Calculated properties

Ru2PtNi (space group Cmmm) | DFT (r2SCAN) | electrical resistivity at 300 K 15 μΩ-cm
Ta2PtAl3 (space group R-3m) | rVV10 | enthalpy of formation -0.6 eV atom⁻¹
Cs2NaAt3 (space group P-3m1) | hybrid DFT (HSE06) | atomic volume 54 Å³/atom
H2P2ZrO6 (space group P-3m1) | OFR2 | calculated Eg^dir 4.383 eV
Cs2PuCl6 (dicesium plutonium hexachloride) (space group P-3m1), +2.4% biaxial strain in the (11-20) plane, other dimensions held | PET-OMat-S (machine-learned potential) (remark: without LO-TO splitting) | highest optical phonon frequency at Γ 277 1/cm
HgMg3S4 (space group R3m) | DFT (r2SCAN) | enthalpy of formation -1.3 eV atom⁻¹
LiBSe2 (space group I-42d), at 1.5 GPa | BLYP (remark: without LO-TO splitting) | highest optical phonon frequency at Γ 564 1/cm
ordered InP0.25Sb0.75 (space group R3m), -3% biaxial strain in the (0001) plane | DFT (r2SCAN) | density of electronic states g(E) within roughly 0.2 eV on either side of the Fermi level 0.033 states/eV per atom | E(ε) − E(0) 19.16 meV per atom | mean biaxial stress (tension positive) -3.251 GPa
In2Si4O11 (space group P-1) | rVV10 | lowest zone-centre optic mode frequency (negative when imaginary) -219.5 1/cm
ZrTiTe4Br4 (space group C2) | r²SCAN+D3(BJ) | crystallographic density Dx 5.381 g/cm^3 | mean nearest-neighbor separation 2.652 angstrom | lattice parameter a 6.916 angstrom | lattice parameter b 12.81 angstrom | lattice constant c 7.450 angstrom | interaxial angle β in the conventional cell 115.0 deg
Cu2ZnGeSe2STe (space group P1) | hybrid DFT (HSE06) (remark: doubtful: it includes the strain energy of another functional's geometry) | enthalpy of formation -0.4 eV atom⁻¹
LaLuNb2O8 (space group Cm), -2% biaxial strain in the (001) plane | HISS | calculated band gap 5.3 eV
ordered Cs1.5Rb0.5Se (space group P-4m2) | DFT (r2SCAN) | enthalpy of formation -1.3 eV atom⁻¹
TeSe2 (space group C2) | PET-OMAD-S+D3(BJ) (machine-learned potential) (remark: doubtful: it relaxed to a cell whose proportions differ from the given one's by over 8%) | atomic volume 24 Å³/atom
HfCuNiAl (space group P63mc) | HSE12s | density of electronic states g(E) within roughly 0.2 eV on either side of the Fermi level 0.447 states/eV per atom
Ca2CdCuGa6 (space group C222) | hybrid DFT (HSE06) | calculated band gap 0.0 eV
Ga3AlAs2Sb2 (space group Pmm2), -0.8% biaxial strain in the (100) plane | MACE-MPA-0+D3(BJ) (machine-learned potential) | lowest zone-centre optic mode frequency (negative when imaginary) 53.15 1/cm
AsO2 (arsenic dioxide) (space group Im-3m) | rVV10 (remark: without LO-TO splitting) | highest optical phonon frequency at Γ 495 1/cm
trigonal Se (space group P3121), at 4 GPa | r²SCAN+rVV10 | atomic volume 23 Å³/atom; vs expt.: Se (P3221) at ambient pressure: volume = 27.10 Å³/atom (diffraction)
Cr3Fe3Ir2N2 (space group Fmmm) | rev-vdW-DF2 (remark: doubtful) | density of electronic states g(E) within roughly 0.4 eV on either side of the Fermi level 1.085 states/eV per atom | degree of spin polarisation around EF -29.49 % | maximum local spin moment 2.216 Bohr magnetons
Mg2Zn3Al (space group R-3m), -0.8% biaxial strain in the (0001) plane | PET-OMAD-S (machine-learned potential) | lowest zone-centre optic mode frequency (negative when imaginary) 64.91 1/cm
Sr2BaGa (space group P4mm) | DFT-PBEsol (remark: without LO-TO splitting) | highest optical phonon frequency at Γ 115 1/cm
Au (space group Fm-3m), +2% uniaxial strain along [110] | AM05 (remark: doubtful) | E(ε) − E(0) 1.453 meV per atom
Ba2RhPd (space group R3m) | hybrid DFT (HSE06) | atomic volume 38 Å³/atom